* Ga7N3SbAs3 (R3): PBEsol (remark: doubtful: the gap is so narrow that the bands may be inverted) hole effective mass (harmonic mean over directions) 0.854 m_0
* rhombohedral Ti3Mg2 (R-3m, rhombohedral), -2.4% biaxial strain parallel to (0001), zero out-of-plane strain: WC DOS near EF (about ±0.2 eV) 1.269 states/eV per atom, spin polarisation near the Fermi level 2.41 %, max. atomic spin moment ms 0.683 μ_B
* orthorhombic Cd5MgS4Te2 (Pmm2, orthorhombic): r2SCAN+D3(BJ)-ATM (remark: doubtful: it includes the strain energy of another functional's geometry) heat of formation -0.83 eV/atom
* hexagonal ordered Ba0.5Ca0.5As (P-6m2, hexagonal): r²SCAN (remark: doubtful: the gap is so narrow that the bands may be inverted) average electron effective mass 0.23 m_0
* monoclinic Ba2C2Te (C2/m, monoclinic): r²SCAN lowest zone-centre optic mode frequency (negative when imaginary) 68.15 cm^-1
* cubic Ba2NaIn (Fm-3m, cubic): SCAN+rVV10 heat of formation -0.31 eV/atom
* rhombohedral Y2Sc3In2N7 (R3m, rhombohedral), (0001)-plane biaxial strain: -3%: PBEsol lowest zone-centre optic mode frequency (negative when imaginary) 64.64 cm^-1
* tetragonal ZnCN2 (I-42d, tetragonal), -1.5% axial strain along [110] at fixed cross-section: r²SCAN (remark: without LO-TO splitting) ω_max(Γ) 2119 cm^-1
* hexagonal VZr2 (P6/mmm, hexagonal): SevenNet-0 (machine-learned potential) elastic tensor component C44 7.61 GPa, Poisson's ratio (Voigt–Reuss–Hill average) 0.403, longitudinal wave velocity of the polycrystalline aggregate 4.512 km s⁻¹, S-wave velocity of the polycrystalline material 1.821 km s⁻¹, ΘD (elastic) 226.9 K
* hexagonal Sc2CSe (P63/mmc, hexagonal), in the Y2CSe lattice: r2SCAN+D3(BJ)-ATM+SOC (remark: doubtful: the gap is so narrow that the bands may be crossed or inverted) computed electronic band gap 0.04 eV
* alpha-AgGaO2: LDA volume per atom 11.7 Å³/atom [measured: AgGaO2 (Pna21): volume = 13.59 Å³/atom (293 K, diffraction)]
* tetragonal CuCd2GaSe4 (I-4, tetragonal), (110)-plane biaxial strain: -3.6%: r²SCAN (remark: without LO-TO splitting) ω_max(Γ) 254 cm^-1